Computed values

the lead aluminum hafnium oxide PbAl2HfO6 (#155) was studied in LDA, where its cell volume per atom equals 10.1 Å³/atom.
Within PBEsol, the tantalum molybdenum silicide Ta2MoSi6 (#139) is found to have a cell volume per atom of 14.0 Å³/atom.
Cs2NiBi2 intermetallic (#63) was studied in PBE, where its cell volume per atom equals 41.0 Å³/atom.
Within SevenNet-l3i5+D3(BJ) (machine-learned potential), the barium hafnium sulfide Ba2Hf7S16 (#148) is found to have a softest optical mode frequency at q = 0 (negative if unstable) of 53.23 1/cm.
Within PBEsol, hcp cobalt metal ((0001) in-plane biaxial strain of +2.4%) is found to have an out-of-plane strain ε_⊥ for the (0001) orientation of -1.299 %.
Within LDA, Li2VSe2 (P-4m2) (spins ferromagnetic) is found to have a cell volume per atom of 19.4 Å³/atom.
Within PBEsol, a 2D form of tungsten niobium telluride WNbTe4 is found to have a work function Φ of 4.80 eV.
Au2AgSn intermetallic (#187) was studied in WC, where its D(E) averaged from about 0.2 eV below to about 0.2 eV above E_F equals 0.509 states/eV per atom and its average electron speed at the Fermi level equals 7.553 10⁵ m/s.
As measured, Co0.75Mn0.25 (alloy, Fm-3m) has an ordered moment of 0.6 μB (for Co, average moment). MnCo3 (R-3m) was studied in PBEsol, where its D(E) averaged from about 0.2 eV below to about 0.2 eV above E_F equals 1.268 states/eV per atom, its average electron speed at the Fermi level equals 2.637 10⁵ m/s, its spin polarisation in the vicinity of the Fermi level equals -39.65 % and its maximum site-projected spin moment equals 2.609 Bohr magnetons.
TiWC (P3m1) (at 10 GPa) was studied in RPBE, where its D(E) averaged from about 0.2 eV below to about 0.2 eV above E_F equals 0.306 states/eV per atom and its average electron speed at the Fermi level equals 2.232 10⁵ m/s.
Within PET-OMat-S (machine-learned potential), the cobalt indium tin sulfide Co3InSnS2 (#166) is found to have a cell volume per atom of 15.7 Å³/atom.
HgSiNBi (#156) was studied in PBE (remark: without LO-TO splitting), where its top zone-centre optical mode equals 782 1/cm.